Simulation summary

compound & symmetry & system & expt. & functional & computed bandgap [eV] \\
\hline
orthorhombic ZnAs & - & 8 GPa & ZnAs (Pbca) at ambient pressure: band gap = 0.9 eV (diffuse reflectance) & DFT (r2SCAN) & 0.77 \\
Sc3Zn2Ga & P-3m1, no. 164 & - & - & AM05 & 0.00 \\
SrCd2Ag3 & P6/mmm & - & - & HSEsol & 0.00 \\
Ga2Al3P5 & Imm2, no. 44 & same cell size and shape as Ga2Al3As5 & - & hybrid DFT (HSE06) & 2.47 \\
As2SnSe5 & P1, no. 1 & same cell size and shape as Sb2SnSe5 & - & B3PW91 & 2.07 \\
LaAgOS & Cmme & on the lattice of LaAuOS & - & hybrid DFT (HSE06) & 2.55 \\
LiCd2AlO4 & I-42m, no. 121 & - & - & AM05 & 1.50 \\
MgGeN2 & I-42d, no. 122 & 9 GPa & MgGeN2 (Pna21): band gap = 4.28 eV (film, optical transmittance) & hybrid DFT (HSE06) & 4.35 \\